Within PBEsol, rhombohedral CoNi₃Al₄ [#146] is found to have an average volume per atom of 11.9 Å3/atom.
Within PBE+D3(BJ), monoclinic In₄S₃Te₃ [#12] (at p = 3 GPa) is found to have an average volume per atom of 24.9 Å3/atom.
Within MACE-MPA-0 (machine-learned potential), monoclinic InGa₃O₆ [#8] (at p = 4.5 GPa) is found to have an average volume per atom of 11.0 Å3/atom.
Within PBE+D3(BJ), trigonal ReMoS₂Se₂ [#156] is found to have an average volume per atom of 18.2 Å3/atom.
R8 germanium [#148] ((0001) plane strained biaxially by +2%) was studied in PBE, where its average volume per atom equals 22.2 Å3/atom. As measured, unstrained Ge (Fd-3m) has a volume of 22.64 Å³/atom (298 K, diffraction).
Within vdW-DF-C09, ScFeGe [P-62m] is found to have an average volume per atom of 14.8 Å3/atom.
Within PET-MAD-S 1.6 (machine-learned potential), tetragonal copper indium diselenide (CuInSe₂) [#115] (at p = 1.5 GPa) is found to have an average volume per atom of 24.0 Å3/atom. Experiment gives CuInSe2 (I-42d) at ambient pressure a volume of 24.30 Å³/atom (293 K, diffraction).
trigonal Ti₂NbN₃ [#164] was studied in PBEsol, where its average volume per atom equals 9.7 Å3/atom.
Within PET-OMat-S (machine-learned potential), orthorhombic RuIrNiCu [#25] is found to have an average volume per atom of 12.9 Å3/atom.
tetragonal barium iron niobate (Ba₂FeNbO₆) [#123] was studied in r²SCAN (remark: not the ground state), where its average volume per atom equals 13.5 Å3/atom.
hcp scandium [#194] was studied in SevenNet-0 (machine-learned potential), where its average volume per atom equals 24.6 Å3/atom. In experiments on Sc (P63/mmc), the volume is 25.00 Å³/atom (diffraction).
Within r2SCAN+D3(BJ), tetragonal BST50 (BaSrTi₂O₆) [#99] is found to have an average volume per atom of 12.3 Å3/atom.